Computed values

Formula; Space group; Case; measured; Functional; Remark; Work function [eV]
AlIn₆Mg₅; Immm, no. 71; (0 0 1) surface, 13.6 Å thick film; -; BEEF-vdW; -; 4.09
TaWSi; -; (010) film, about 9 Å thick ({100} on the underlying tetragonal axes), with Zr for the outermost Ta; -; r2SCAN; -; 3.36
Ag4Cu; P4/nmm; (101) surface, 11.3 Å film; -; r²SCAN+D3(BJ); doubtful; 4.22
AlRh₂Sc₃; P4/mmm, no. 123; (1 1 0) surface, 6.8 Å thick film; -; HISS; -; 4.02
HfCoSi; Pnma; (001) surface, 3.5 Å film; -; HSE06; -; 3.60
MoO₂; Fm-3m, no. 225; (3 1 1) surface, 8.9 Å thick film; MoO2 (monoclinic distorted rutile, P21/c): work function = 5.15 eV (VLEED); LDA; doubtful; 4.70
Ga₆NiLa₂; Fm-3m, no. 225; (1 1 0) surface, 12.5 Å thick film; -; HSE06; -; 3.92
PtTe₅; P2/m, no. 10; (1 0 0) surface, 20.4 Å thick film; -; HISS; -; 5.28